GGA-PBEsol run on K2VH7 in P3m1 finished: theoretical density = 1.57 g/cm^3
GGA-PBE run on orthorhombic CoW3B3 in Cmcm, No. 63 finished: cell volume per atom = 10 A^3/atom; vs measured: volume = 10.24 Å³/atom (diffraction)
r²SCAN run on Ba2FeO4 in C2/m finished: theoretical density = 5.80 g/cm^3, cohesive energy per atom = 5.21 eV per atom
GGA-PBE run on tetragonal HfScSi in I4/mmm, No. 139 finished: theoretical density = 6.96 g/cm^3, energy above the convex hull of competing phases = 144 meV/atom, cohesive energy per atom = 5.60 eV per atom, density of states at the Fermi energy = 1.13 per eV per atom